Simulation summary

[PBEsol] In3GaP4 (Cmmm): E_f = -0.02 eV per atom
[r2SCAN+rVV10] Sn2SSe (Pmn21), at 6 GPa: mean atomic volume = 22.8 Å3/atom
[PBEsol] ordered Ga₀.₅Sc₀.₅BN₂ (Cm): average Sc-site bond length (4 nearest neighbors) = 2.007 Å
[HSEsol] CrGaS2Cl2 (Pmm2), on the lattice of CrGaS2Br2: magnetization M = 0.50 Bohr magnetons per atom
[GW (G₀W₀@PBE)] ordered Al₀.₇₅Ga₀.₂₅N (Pm-3m), external pressure of 9 GPa: calculated E_g = 3.67 eV [experimental value: Al0.75Ga0.25N (alloy, P63mc): band gap = 5.2 eV (film, doped, 295 K, photoluminescence)]
[vdW-DF-cx] WReTe4 (P-6m2): magnetization M = 0.08 Bohr magnetons per atom
[PBEsol] ordered ScIn₀.₅Ga₀.₅Se₃ (R3), (0001)-plane biaxial strain: +1% (remark: doubtful: the gap is so narrow that the bands may be inverted): electron effective mass m* = 0.42 m₀
[PBE] Ge₂TaZr (Pmmm), fixed ZrTaSi₂ cell: compression modulus = 175 GPa
[PBEsol] Cs2GeI6 (Fm-3m): calculated E_g = 0.00 eV
[PBE+D3(BJ)] ordered WSe₁.₂₅Te₀.₇₅ (Cm), sheared by +3.6% between the [100] and [010] axes: calculated E_g = 0.80 eV
[EAM (force field)] Ti (Im-3m): mean atomic volume = 16.8 Å3/atom [experimental value: volume = 17.68 Å³/atom (298 K, diffraction)]
[SevenNet-0 (machine-learned potential)] Ni₂PdPt (P2/m): compression modulus = 200 GPa